{"compound": "Mn6Fe", "space_group": "R-3", "method": "r2SCAN meta-GGA", "K_0 [GPa]": 86}
{"compound": "B2S3", "space_group": "C2", "method": "r2SCAN meta-GGA", "volume per atom [Å3/atom]": 41.0, "experiment": "B2S3 (P21/c): volume 20.04 Å³/atom (diffraction)"}
{"compound": "Bi2Se3", "space_group": "Fd-3m", "method": "r²SCAN+rVV10", "magnetization M [μ_B/atom]": 0.00}
{"compound": "Li6Ni2CuN3", "space_group": "C2/m", "method": "r2SCAN meta-GGA", "K_0 [GPa]": 82}
{"compound": "Cu2RhIrRe2S8(011) slab", "space_group": "P-1", "method": "r2SCAN meta-GGA", "surface energy [J/m^2]": 0.53}
{"compound": "Mg2MoSe3", "space_group": "P-1", "method": "r²SCAN+rVV10", "ΔH_f [eV/atom]": -1.10}
{"compound": "Co5Rh6Al5", "space_group": "Pmma", "method": "GGA-PBEsol", "K_0 [GPa]": 220}
{"compound": "LaMgTiN3", "space_group": "Cc", "method": "r2SCAN meta-GGA", "ΔH_f [eV/atom]": -1.54}
{"compound": "La4Co5Ru", "space_group": "C2", "method": "r2SCAN meta-GGA", "maximum local magnetic moment [μ_B]": 1.70, "μ_0M [T]": 0.00, "abs((N_↑ − N_↓)/(N_↑ + N_↓)) at E_F [%]": 0.00, "energetic preference for ferromagnetism over the lowest-lying alternative ordering [meV per magnetic atom]": -38}
{"compound": "MgB2O4", "space_group": "Pccn", "method": "r2SCAN meta-GGA", "volume per atom [Å3/atom]": 9.1}
{"compound": "Mo2P", "space_group": "Fm-3m", "method": "r2SCAN meta-GGA", "volume per atom [Å3/atom]": 15.6}
{"compound": "Fr3RaPt2PbSb3", "space_group": "Pm", "system": "(100) surface", "method": "r²SCAN+rVV10", "remark": "may be polar", "surface energy [J/m^2]": 0.34}
{"compound": "Mn3Fe9O16", "space_group": "P-4m2", "method": "r²SCAN+U", "ρ_calc [g/cc]": 4.95, "formation energy with respect to competing phases [meV per atom]": 4}
{"compound": "Zr3Ta3Si2B", "space_group": "P-62m", "method": "r2SCAN meta-GGA", "ρ_calc [g/cc]": 9.62, "formation energy with respect to competing phases [meV per atom]": 87, "cohesive energy of the solid [eV/atom]": 6.93, "D(E_F) [per eV per atom]": 0.47}
{"compound": "ZrNO4", "space_group": "P-1", "method": "r²SCAN+rVV10", "ΔH_f [eV/atom]": -1.97}
{"compound": "BaLaMnF7", "space_group": "Pna2_1", "method": "r²SCAN+U", "calculated energy band gap [eV]": 4.73}
{"compound": "MoMn4OsZn2C", "space_group": "Pmmm", "method": "revTPSS", "magnetization M [μ_B/atom]": 0.97}
{"compound": "HfNbFe3Rh", "space_group": "R3m", "method": "r2SCAN meta-GGA", "shear modulus of elasticity [GPa]": 85, "elastic modulus (E) [GPa]": 219}
{"compound": "CoRu4Rh3", "space_group": "P-6m2", "method": "r2SCAN meta-GGA", "shear modulus of elasticity [GPa]": 142, "elastic modulus (E) [GPa]": 367}
{"compound": "CsVSe2(110) slab", "space_group": "I-42d", "method": "r²SCAN+rVV10", "surface energy [J/m^2]": 0.34}
{"compound": "BiSc3O6", "space_group": "Pmc2_1", "method": "r²SCAN+rVV10", "volume per atom [Å3/atom]": 12.0}
{"compound": "ZnFe2GeN4", "space_group": "Pc", "method": "r2SCAN meta-GGA", "calculated E_g^dir [eV]": 0.67}
{"compound": "Sc2SnGe", "space_group": "P2_1/m", "method": "r2SCAN meta-GGA", "volume per atom [Å3/atom]": 21.4}
{"compound": "CuSn2As2", "space_group": "R-3m", "method": "rev-vdW-DF2", "volume per atom [Å3/atom]": 22.9}